Computed values

r2SCAN-L gives Ag$_3$ScMg$_4$ (space group Im-3m) a formation energy of -0.04 eV/atom.
HSE06 hybrid DFT gives Ta3Rh (space group Fm-3m) (remark: without LO-TO splitting) a highest zone-center phonon of 198 cm-1.
HISS+SOC predicts that Pt$_2$TaAl (space group Pmm2) has a density of states within about 0.2 eV of the Fermi level of 0.264 states/eV per atom and a mean Fermi velocity of 7.302 10⁵ m/s.
HSE06 hybrid DFT predicts that TlO (space group I4/mmm) (lattice fixed to that of InO) has a calculated smallest direct gap of 0.207 eV.
MACE-MPA-0 (machine-learned potential) gives YAgO2 (space group P2/m) a formation energy of -2.29 eV/atom.
HSE06 hybrid DFT predicts that MgZn4Te2Se3 (space group Cm) has a calculated band gap of 2.20 eV.
PET-OMat-S (machine-learned potential) predicts that Zn$_2$NiAg (space group P4/mmm) (lattice fixed to that of RhNiZn$_2$) (remark: without LO-TO splitting) has a highest zone-center phonon of 263 cm-1.
SCAN+rVV10 gives CoSc$_2$ (space group I4/mcm) a density of states within about 0.4 eV of the Fermi level of 1.071 states/eV per atom.
PET-OMAD-S (machine-learned potential) predicts that BiCuHfS4 (space group Imma) has a bulk modulus of 72 GPa.
r2SCAN meta-GGA gives Rh$_4$ZrMg$_2$Ge (space group P4/mmm) a formation energy of -0.76 eV/atom.
B3LYP gives CsAlSe3 (space group Cc) a calculated band gap of 3.10 eV.
DFT (PBEsol) gives potassium metaborate (space group C2/m) a volume of 12.8 Å³/atom. As measured, KBO2 (R-3c) has a volume of 14.37 Å³/atom (diffraction).
PET-OMat-S (machine-learned potential) predicts that ordered NbSe$_{0.75}$S$_{0.25}$ (space group P-6m2) (at 15 GPa) has a lowest optical phonon at the zone centre (negative if imaginary) of 93.76 cm⁻¹.
SevenNet-l3i5 (machine-learned potential) predicts that Pt$_4$BP (space group P4/mmm) has a lowest optical phonon at the zone centre (negative if imaginary) of -41.88 cm⁻¹.
r2SCAN meta-GGA predicts that Ta$_2$GeP (space group Pc) has a density of 11.59 g/cm³, a mean distance to the nearest neighbour of 2.544 Å, a lattice constant a of 4.817 Å, a lattice constant b of 4.812 Å, a lattice constant c of 6.237 Å and a β of the conventional cell of 112.6 °.
PBEsol+DMFT gives V$_3$ZrB$_8$ (space group P6/mmm) a largest lasting moment of a d shell in the paramagnet of 0.141 μB, a largest instantaneous moment of a d shell of 1.766 μB and a mass enhancement of the quasiparticles of 1.170.
r2SCAN+rVV10 predicts that ZrMo2Te6 (space group P-31m) (remark: without LO-TO splitting) has a highest zone-center phonon of 262 cm-1.
HISS predicts that Cd4 S1 Se2 Te1 (space group Pc) has an electron effective mass of 0.14 m_e.
DFT-LDA gives CdBeSi$_2$P$_4$ (space group I-4) a calculated smallest direct gap of 1.292 eV.
rVV10 predicts that Sn$_2$CaBr$_6$ (space group R-3m) has a formation energy of -1.48 eV/atom.
AM05 predicts that ordered Cs$_{0.5}$K$_{0.5}$H (space group R3m) has a hole mass (harmonic mean over directions) of 0.856 m_e.
DFT (PBEsol) predicts that Co2PdSn4 (space group R-3m) (+1.5% biaxial strain in the (0001) plane) has a volume of 18.8 Å³/atom.
PET-OMat-S (machine-learned potential) gives PdPt2Bi2 (space group R-3m) a volume of 21.9 Å³/atom.
DD-r2SCANH gives β-platinic oxide (space group Pnnm) (uniaxial [001] strain of -4.5%) a calculated smallest direct gap of 1.683 eV.
HSE06 hybrid DFT predicts that Pb2O3 (space group P21/c) (+3% uniaxial strain along [100]) has a calculated band gap of 1.96 eV.
PET-OMAD-S (machine-learned potential) gives YSi$_2$TaO$_8$ (space group I-4m2) a shear modulus (Hill average) of 96.73 GPa, a Young's modulus (Hill average) of 251.8 GPa, an elastic constant C11 of 398.1 GPa, an elastic constant C12 of 56.77 GPa, an elastic constant C13 of 135.7 GPa and an elastic constant C33 of 477.9 GPa.
N12-SX predicts that HfSr$_2$O$_4$ (space group Pbam) (under biaxial strain of -1.5% in the (001) plane) has a calculated smallest direct gap of 5.228 eV.
PET-OMat-S+D3(BJ) (machine-learned potential) predicts that delafossite silver indium oxide (space group R-3m) (uniaxial [11-20] strain of -2%) (remark: without LO-TO splitting) has a highest zone-center phonon of 586 cm-1. Experiment gives unstrained AgInO2 (3-layer polytype, R-3m) a highest zone-centre phonon of 614 cm⁻¹ (powder, Raman).
PET-OMat-S+D3(BJ) (machine-learned potential) gives K2 Si1 Te4 Zn1 (space group I-42m) a bulk modulus of 21 GPa.
HSE06 hybrid DFT gives Ba$_3$SeO$_6$ (space group R-3) a calculated smallest direct gap of 4.590 eV.
r2SCAN meta-GGA gives AgCoTe$_4$ (space group P2/m) a lattice constant a of 5.282 Å, a lattice constant b of 3.978 Å, a lattice constant c of 7.410 Å, a density of 7.227 g/cm³, a mean distance to the nearest neighbour of 2.601 Å and a β of the conventional cell of 91.75 °.
MVS predicts that AlNaTe$_2$ (space group I-42d) (remark: doubtful) has an electron effective mass of 0.46 m_e.